DFT results

Within DFT (PBEsol), Li2O (Fm-3m) (+4.5% uniaxial strain along [001]) (remark: without LO-TO splitting) is found to have a highest phonon wavenumber at q = 0 (without LO–TO splitting) of 536 cm^-1. Experiment gives unstrained Li2O (antifluorite, Fm-3m) a highest zone-centre phonon of 520 cm⁻¹ (powder, Raman spectroscopy).
KB2TaO6 (R-3) was studied in DFT (PBEsol) (remark: doubtful), where its directionally averaged hole effective mass (harmonic mean) equals 4.405 m₀.
Within HSE06 hybrid DFT, HfCaNa₂Te₄ (P2/m) is found to have a formation energy of -1.24 eV atom⁻¹.
BaLiOH (P4/nmm) was studied in r2SCAN meta-GGA, where its formation energy equals -1.66 eV atom⁻¹.